Ni2AuAgSb4 [P2/m, monoclinic] by BEEF-vdW → calculated band gap 0.00 eV
VPtSSe3 [P3m1, trigonal] by r2SCAN+D3(BJ) → calculated band gap 0.00 eV
WMoRuCo5 [C2, monoclinic] by HISS → calculated band gap 0.00 eV
MgB2Te4 [I4/m] by HSE06 → calculated band gap 0.54 eV
MgZn5Se6 [R3, rhombohedral] by PBEsol → calculated band gap 1.43 eV
B2 iron monosilicide, +1% equibiaxial strain in (111) by HSE06 → calculated band gap 0.00 eV; vs experiment: unstrained FeSi (B20 cubic chiral, P213): band gap = 0.06 eV (single crystal, electrical resistivity)
In2Ge2O7 (indium digermanate) [Fd-3m, cubic], uniaxial [110] strain of +1.2% by r2SCAN → calculated band gap 1.97 eV; vs experiment: unstrained In2Ge2O7 (C2/m): band gap = 4.43 eV
BaMgIn3 [I-4m2, tetragonal], 2 GPa by HSE06 → calculated band gap 0.00 eV
CrBiTe2 [R-3m, rhombohedral], 1.5 GPa by HSE06 → calculated band gap 0.00 eV
demicheleite-(I) (bismuth thioiodide) [Pnma, orthorhombic] by LDA → calculated band gap 1.62 eV; vs experiment: optical gap = 1.64 eV (optical absorption)
Hf3PO [Cmcm, orthorhombic], lattice fixed to that of Hf3PN by HSE06 → calculated band gap 0.00 eV
MgRh4ZnGa2 [P4/mmm, tetragonal], P4/mmm ordered phase, 100% dissimilar pairs by PBEsol → calculated band gap 0.00 eV
AsNO [Cc, monoclinic] by HSE06 → calculated band gap 4.22 eV
CdAlNO [Pmc21, orthorhombic] by HSE06 → calculated band gap 1.95 eV
BaBi2In2O7 [R32, rhombohedral] by LAK → calculated band gap 3.38 eV
GeBi6Te10 [R-3m, rhombohedral], -3.6% equibiaxial strain in (0001) by revPBE0 → calculated band gap 1.48 eV
NbW2Al [P4/mmm], P4/mmm order with 33% unlike pairs by HSE06 → calculated band gap 0.00 eV
Ba2RuBiO6 [Fm-3m, cubic] by PBEsol+DMFT (remark: not the ground state) → calculated band gap 0.56 eV
CaMgYTaO6 [F-43m, cubic] by sX-LDA → calculated band gap 4.49 eV
AgAlSe2 (silver aluminium diselenide) [Ama2, orthorhombic] by GW (G₀W₀@HSE06) → calculated band gap 0.87 eV; vs experiment: AgAlSe2 (chalcopyrite, I-42d): band gap = 2.55 eV
SrInVF6 [P312], on the lattice of CaInVF6 by HSE06 → calculated band gap 3.31 eV
cubic perovskite BaNbO3, 2 GPa by vdW-DF2 → calculated band gap 0.00 eV
NaYCl2Br2 [R3m] by LDA → calculated band gap 3.62 eV
Ir2NiCu2Al5 [Cm, monoclinic], lattice fixed to that of Co2NiCu2Al5 by vdW-DF2 → calculated band gap 0.00 eV
LiAg2InCl6 [R3, rhombohedral] by r2SCAN-L → calculated band gap 2.43 eV
Bi2TaSbO8 [P2/c] by LC-ωPBE → calculated band gap 8.86 eV
C4H12I4N2 [P-1, triclinic] by HSE06 → calculated band gap 2.87 eV
C10H10F4N2Zn [P21/c, monoclinic] by OFR2 → calculated band gap 2.65 eV
Zr2TiMoS8 [P-3m1, trigonal] by HSE06+D3(BJ) → calculated band gap 0.00 eV
BaP2O4H4 [Ccce, orthorhombic], uniaxial [001] strain of +1%, laterally clamped by r2SCAN+D3(BJ) → calculated band gap 5.51 eV
NbAu7 [Fm-3m, cubic] by r2SCAN → calculated band gap 0.00 eV
MgZn2 [C2/c, monoclinic], +1.5% equibiaxial strain in (001) by r2SCAN → calculated band gap 0.00 eV; vs experiment: unstrained MgZn2 (phase not stated): band gap = 0 eV (metallic, no gap)